First-principles data

| compound | space group | functional | result | expt. |
|---|---|---|---|---|
| tetragonal NiPtIn2Sn2 | #115 | r2SCAN meta-GGA | width of the hyperbolic energy window 0.00 eV; CIELAB chroma 8; lightness in CIE L*a*b* colour space 80; CIELAB a* -4; b* value -7; smallest principal plasma frequency ħω_p 5.82 eV | - |
| rhombohedral Li3H2 | #166 | phonons alone in r2SCAN, at 300 K | r2SCAN electron mean free path at room temperature 20.2 nm | - |
| hexagonal Nb2BP | #194 | DFT (PBE) | volume 14.2 Å^3/atom | - |
| tetragonal CaReH8 | #82 | a learned potential, which relaxed it where DFT didn't | volume after relaxation with a machine-learning potential only 10.08 Å^3/atom; energy of formation from structural optimisation using only a machine-learning force field -0.055 eV atom⁻¹; energy above the convex hull after relaxation with a machine-learned potential alone 151 meV atom⁻¹ | - |
| trigonal bismuth telluride bromide | #156 | r2SCAN+rVV10 | effective hole mass m_h* along the direction of largest mass 0.93 m0; splitting between the top two valence bands at the VBM 0.67 eV; closest approach in energy of the next band to the lowest conduction band in the vicinity of the CBM 0.78 eV; minimum splitting between the top two valence bands near the VBM 0.56 eV; hole effective mass averaged in the layer plane 0.93 m0 | - |
| cubic zirconium monoxide | - | r2SCAN meta-GGA | volume 12.0 Å^3/atom | volume 12.33 Å³/atom (diffraction) |
| hexagonal Ca3Mg3CuTl2 | #189 | r2SCAN meta-GGA | magnetic moment per atom 0.00 μB per atom | - |
| orthorhombic sodium hexachlorohafnate | #19 | r2SCAN+rVV10 | density 3.16 g/cc; atomization energy per atom 4.06 eV atom⁻¹ | - |
| monoclinic K2In2Al3F13 | #12 | DD-r2SCANH with spin-orbit coupling | computed bandgap 3.28 eV | - |
| rhombohedral Y4GeS3 | #166 | r2SCAN meta-GGA | volume 22.4 Å^3/atom | - |
| monoclinic hafnium triselenide | #11 | r2SCAN meta-GGA | effective mass of electrons 0.32 m0 | - |
| RbTaWO6 | Imma | HSE06 hybrid DFT | computed minimum direct energy gap 4.37 eV | RbTaWO6 (Fd-3m): band gap 3.8 eV (powder) |